First-principles data

We ran r²SCAN+D3(BJ) on rutile germanium dioxide (under uniaxial strain of -1% in the [110] direction) and found that its static dielectric constant κ is 12.3. In the lab, unstrained GeO2 (P42/mnm) shows a static permittivity of 14.5 (single crystal, in the basal plane, infrared reflectance).
We ran r2SCAN meta-GGA on Lu₃Y₂GaN₆ [#187] (lattice fixed to that of Sc₃Y₂GaN₆) and found that its static dielectric constant κ is 22.4.
When Zn₄SeS₃F₄ [#1] is calculated with GGA-PBEsol, the static dielectric constant κ is 5.8.
We ran GGA-PBEsol on NaLi₃Cl₂I₂ [#5] and found that its static dielectric constant κ is 5.2.
When CdZn₃Te₄ [#160] is calculated with r2SCAN meta-GGA, the static dielectric constant κ is 10.7.
We ran GGA-PBEsol on Ca₂MgB₂O₆ [#12] and found that its static dielectric constant κ is 15.3.
When BaLi₂HfSe₃S [#8] is calculated with r2SCAN meta-GGA, the static dielectric constant κ is 9.7.
When Be2SnSiP4 [I-4] (+1% biaxial strain in the (001) plane) is calculated with GGA-PBEsol (remark: doubtful), the static dielectric constant κ is 12.3.
When Ag₂ScF₅ [#71] (P = 3 GPa) is calculated with r2SCAN meta-GGA, the static dielectric constant κ is 8.5.
We ran r²SCAN+D3(BJ) on SrBi₂HfO₆ [#146] and found that its static dielectric constant κ is 37.1.
We ran GGA-PBEsol on Si₃Ge₃N₈ [#166] and found that its static dielectric constant κ is 14.9.
We ran GGA-PBEsol on AlLuO₃ [#187] and found that its static dielectric constant κ is 10.6. When AlLuO3 (hexagonal) is measured, the static permittivity is 10 (film, accumulation capacitance).
We ran AM05 on SrCaO₂ [#123] and found that its static dielectric constant κ is 36.4.
When SiPtO₄ [#109] is calculated with GGA-PBEsol (remark: doubtful), the static dielectric constant κ is 13.8.
When Cs₂Na₂SeTe [#99] is calculated with r2SCAN meta-GGA, the static dielectric constant κ is 8.3.
When RbMgTlF₄ [#107] (-2.4% isotropic strain within the (001) plane) is calculated with GGA-PBEsol, the static dielectric constant κ is 13.4.
When YAgSe2 [C2/m] (+0.5% biaxial strain in the (010) plane) is calculated with r2SCAN meta-GGA, the static dielectric constant κ is 13.6.
When K₂Ca₂SbAs [#99] is calculated with GGA-PBEsol, the static dielectric constant κ is 15.2.
When BaRaSe₂ [#47] (superlattice, 3/3 stacking) is calculated with GAM, the static dielectric constant κ is 15.2.
When LaTaO4 [Cmc21] (-1.2% biaxial strain in the (010) plane) is calculated with r2SCAN meta-GGA, the static dielectric constant κ is 41.2. When unstrained LaTaO4 (monoclinic P21/c) is measured, the static permittivity is 21.2 (ceramic, 300 K, infrared reflectivity fit).
We ran GGA-PBEsol on Sn₂GeSiO₈ [#44] (remark: doubtful) and found that its static dielectric constant κ is 24.9.
When K₂TeBr₄I₂ [#87] (-3% isotropic strain within the (001) plane) is calculated with r2SCAN meta-GGA, the static dielectric constant κ is 9.2.
We ran r2SCAN meta-GGA on K₃AuSeS [#161] and found that its static dielectric constant κ is 6.3.
When BaSr₃Cl₄Br₄ [#107] is calculated with GGA-PBEsol, the static dielectric constant κ is 8.3.